First-principles data

Calculations on PdCuSnBi (Pmm2, no. 25) (in the AuCuSnBi lattice) with PBE yield an avg. NN distance r_NN of 2.766 angstrom and a mean Pd-site bond distance (CN = 8) of 2.853 angstrom.
Calculations on ordered Zr0.5Ti0.5S2 (P-4m2, no. 115) with HSE06 yield a theoretical smallest valence-to-conduction band gap at the same k-point of 1.122 eV.
In experiments on unstrained SiC (4H, P63mc), the density is 3.2 g/cm³. In experiments on unstrained SiC (8H, P63mc), a = 3.078, c = 20.108 Å. Calculations on 8H-SiC (P63mc) (-1.5% uniaxial strain along [11-20]) with PBE yield a unit-cell parameter a of 3.091 angstrom, a c lattice constant of 20.27 angstrom, a D_calc of 3.205 g/cm³, an avg. NN distance r_NN of 1.883 angstrom, a smallest first-neighbour distance of silicon of 1.883 angstrom and a longest Si–X distance (X = first-shell neighbor) of 1.902 angstrom.
Calculations on a sheet of CoC2N2S2 (+6% uniaxial strain in its plane, at right angles to a shortest lattice vector, other dimensions held) with PBE yield a WF of 5.12 eV.
Calculations on ordered PbZr0.5Ti0.5O3 (Amm2, no. 38) (-2.25% isotropic strain within the (001) plane) with PBE yield a unit-cell parameter a of 3.923 angstrom, a b lattice parameter of 7.826 angstrom, a D_calc of 7.237 g/cm³, an avg. NN distance r_NN of 2.027 angstrom, a smallest first-neighbour distance of lead of 2.453 angstrom and a longest Pb–X distance (X = first-shell neighbor) of 3.009 angstrom.
With LDA, we obtain for TiV2NbO8 (Pm, no. 6) (+3% [001] uniaxial strain, lateral dimensions fixed) (remark: doubtful: a control may not isolate what it is meant to, or may not be quite as described) a magnetic moment of 0.21 μ_B/atom.
Calculations on MgZnSiO4 (C2/m, no. 12) (-3% [010] uniaxial strain, lateral dimensions fixed) with PBE (remark: doubtful) yield a hole conductivity effective mass (directional harmonic mean) of 3.188 m_0.
Experiment gives CaRuO3 (Pnma) a volume of 11.29 Å³/atom (diffraction). Calculations on CaRuO3 (I4/mcm, no. 140) with SevenNet-l3i5 (machine-learned potential) yield a mean atomic volume of 11.8 Å^3/atom.
Calculations on AlBAs2 (I212121, no. 24) (-3% strain applied along the [001] axis) with r²SCAN yield a theoretical band gap of 0.88 eV.
With rSCAN, we obtain for LaNdO3 (P3m1) a magnetic moment of 0.60 μ_B/atom.
With PBE, we obtain for Na2AuAlCl6 (P4/mmm) a theoretical band gap of 0.00 eV.
Calculations on ordered Sc0.625In0.25Ga0.125N (Cm, no. 8) (+0.75% strain applied along the [100] axis) with PBEsol yield a unit-cell parameter a of 21.02 angstrom, a b lattice parameter of 3.176 angstrom, a c lattice constant of 5.493 angstrom, a D_calc of 5.792 g/cm³, an avg. NN distance r_NN of 2.216 angstrom and a smallest first-neighbour distance of nitrogen of 2.164 angstrom.
With r²SCAN, we obtain for cubic CsMnF3 (Pm-3m) (remark: not the ground state) a mean atomic volume of 16.2 Å^3/atom.
Calculations on Sn2ZrHfO6 (Pmm2) with LAK yield a mean atomic volume of 14.7 Å^3/atom.
In the lab, Zn3InGaO6 (amorphous) shows an optical gap of 2.95 eV (298 K, nominal target composition, film Zn content differs, Tauc plot). With PBE, we obtain for Zn3InGaO6 (R3m) (at 10 GPa) a theoretical band gap of 1.18 eV.
With LDA, we obtain for CrN (I4/mmm) (-4.5% biaxial strain in the (001) plane, other dimensions held) a theoretical band gap of 0.00 eV.